Crystal & Symmetry & Theory & Remark & Calculated E_g^QP (G₀W₀) [eV] & experimental value \\
\hline
PrAsO₃ & P2₁/m, No. 11 & G0W0 from r2SCAN & 4f levels left out & 4.71 & - \\
SbTeSe2 & P1 & G0W0 from r2SCAN & - & 0.65 & - \\
CaLaAlO₄ & I4mm, No. 107 & G0W0 from r2SCAN & - & 5.44 & - \\
Ruddlesden-Popper Ba2ZrO4 & I4/mmm & G0W0 from r2SCAN & - & 5.20 & - \\
Sr₆MgHf(BO₃)₆ & R-3, No. 148 & G0W0 from r2SCAN & - & 7.93 & - \\
ZnInAsSe & R3m, No. 160 & G0W0 from r2SCAN & - & 1.15 & - \\
double perovskite Ba₂ScTaO₆ & Fm-3m, No. 225 & G0W0 from r2SCAN & - & 5.21 & band gap 4.66 eV (powder, diffuse reflectance) \\
Li2C2 & Immm & G0W0 from r2SCAN & - & 5.96 & - \\